Calculated properties

We ran DFT-HSE06 on Al substituting for Ge (site 5 of 6) in Sn5Ge6Si5 (P1) (1 in 12) and found that its theoretical widest gap near the Fermi level is 0.222 eV and its theoretical gap between filled and empty levels is 0.000 eV. When Ru substituting for Sr in scheelite-type SrMoO4 (I41/a) (1 in 4) is calculated with DFT-HSE06 (remark: doubtful), the theoretical widest gap near the Fermi level is 2.551 eV. When N substituting for O (site 8 of 8) in HfTiSi2O8 (Pm) (1 in 32) is calculated with r2SCAN+D3(BJ)-ATM, the theoretical widest gap near the Fermi level is 1.706 eV and the theoretical gap between filled and empty levels is 1.706 eV. We ran DD-r2SCANH on a neutral missing rubidium atom in Rb2SrCdAs2 (P-4m2) (supercell of 24 atoms) (remark: doubtful: the k-mesh, or the interpolation on it, may be too coarse) and found that its theoretical widest gap near the Fermi level is 0.855 eV and its theoretical gap between filled and empty levels is 0.256 eV. We ran HSE06+SOC on Mo substituting for Se (site 2 of 2) in gamma-GaSe (R3m) (1 in 14) (remark: doubtful) and found that its theoretical widest gap near the Fermi level is 0.787 eV and its theoretical gap between filled and empty levels is 0.787 eV. In the lab, undoped GaSe (R3m) shows a band gap of 2.0 eV. We ran DFT-HSE06 on K2SnTeO6 (R3) and found that its theoretical widest gap near the Fermi level is 4.440 eV and its theoretical gap between filled and empty levels is 4.440 eV. When black P (Cmce) is calculated with HSE06+D3(BJ), the theoretical widest gap near the Fermi level is 0.414 eV and the theoretical gap between filled and empty levels is 0.414 eV. In the lab, P (Cmce) shows a band gap of 0.35 eV (orthorhombic black phosphorus (A17)). When Mg2Cd3Zn3S8 (Pm) is calculated with DFT-HSE06, the theoretical widest gap near the Fermi level is 2.845 eV and the theoretical gap between filled and empty levels is 2.845 eV. When a neutral missing sulfur atom (site 1 of 4) in Ca2GeS4 (P21) (supercell of 28 atoms) is calculated with HSE12, the theoretical widest gap near the Fermi level is 3.400 eV and the theoretical gap between filled and empty levels is 3.400 eV. When SrCaNI (R3m) is calculated with DD-RSH-CAM, the theoretical widest gap near the Fermi level is 3.576 eV and the theoretical gap between filled and empty levels is 3.576 eV. When phosphorus replacing sulfur (next to 2 Cd, 1 Cu and 1 Ga) in CuCdGaS3 (Cm) (substitution level 1/18) is calculated with DFT-HSE06, the theoretical widest gap near the Fermi level is 1.288 eV and the theoretical gap between filled and empty levels is 0.000 eV. We ran DD-RSH-CAM on Hg substituting for Na (site 2 of 2) in Na2YInI6 (R3) (1 in 6) and found that its theoretical widest gap near the Fermi level is 1.841 eV, its theoretical gap between filled and empty levels is 1.576 eV, its net spin moment of the cell is 1 μB and its largest spin moment on one atom is 0.471 μB. We ran DFT-r2SCAN on a neutral Y vacancy in YSc4AlN6 (P3m1) (48-atom cell) (remark: doubtful: the moment doesn't fit the electron count, so bands are partly filled on this k-mesh) and found that its theoretical widest gap near the Fermi level is 0.715 eV and its theoretical gap between filled and empty levels is 0.000 eV. When neutral interstitial phosphorus in MgV2P2O10 (C2/m) (supercell of 30 atoms) is calculated with DFT-HSE06 (remark: doubtful), the theoretical widest gap near the Fermi level is 1.702 eV. When a neutral missing mercury atom (site 2 of 2) in Cd4Hg2SSe5 (R3) (supercell of 24 atoms) is calculated with DD-PBE0 (remark: doubtful), the theoretical widest gap near the Fermi level is 0.563 eV, the net spin moment of the cell is 0.250 μB and the largest spin moment on one atom is 0.039 μB. We ran rVV10 on LaHCl2 (R3m) and found that its theoretical widest gap near the Fermi level is 4.021 eV and its theoretical gap between filled and empty levels is 4.021 eV. We ran DFT-HSE06 on lead replacing tin in Cu2HgSnSe4 (Pmn21) (substitution level 1/4) and found that its theoretical widest gap near the Fermi level is 0.209 eV and its theoretical gap between filled and empty levels is 0.148 eV. Measurements on undoped Cu2HgSnSe4 (stannite, I-42m) find a band gap of 0.17 eV (300 K, direct). When a neutral Mo-on-I antisite (site 2 of 4) in MoI3 (Pmmn) (32-atom cell) is calculated with DD-r2SCANH, the theoretical widest gap near the Fermi level is 1.714 eV, the theoretical gap between filled and empty levels is 1.714 eV, the net spin moment of the cell is 1 μB and the largest spin moment on one atom is 2.346 μB. We ran DFT (LDA) on SnGe4SiN8 (F-43m) and found that its theoretical widest gap near the Fermi level is 1.960 eV and its theoretical gap between filled and empty levels is 1.960 eV. We ran DFT-HSE06 on S substituting for Br in RbZn2BO3Br2 (R32) (1 in 8) and found that its theoretical widest gap near the Fermi level is 2.980 eV, its theoretical gap between filled and empty levels is 1.572 eV, its net spin moment of the cell is 1 μB and its largest spin moment on one atom is 0.526 μB. In experiments on undoped RbZn2BO3Br2 (R32), the optical gap is 5.79 eV (UV absorption edge). We ran DFT-PBEsol on a neutral I vacancy (6-fold site) in Ba4BiI5 (Immm) (30-atom cell) and found that its theoretical widest gap near the Fermi level is 0.922 eV and its theoretical gap between filled and empty levels is 0.037 eV. We ran DFT-HSE06 on selenium replacing arsenic (next to 4 Ga) in Ga4BAs5 (I-4) (substitution level 1/15) and found that its theoretical widest gap near the Fermi level is 1.631 eV and its theoretical gap between filled and empty levels is 0.000 eV. We ran DFT-HSE06 on bismuth replacing hafnium in BaB2HfO6 (R-3) (substitution level 1/4) and found that its theoretical widest gap near the Fermi level is 4.401 eV, its theoretical gap between filled and empty levels is 1.121 eV, its net spin moment of the cell is 1 μB and its largest spin moment on one atom is 0.221 μB. When Ca2SnGeSe4 (P2/m) is calculated with DFT-HSE06, the theoretical widest gap near the Fermi level is 1.498 eV and the theoretical gap between filled and empty levels is 1.498 eV.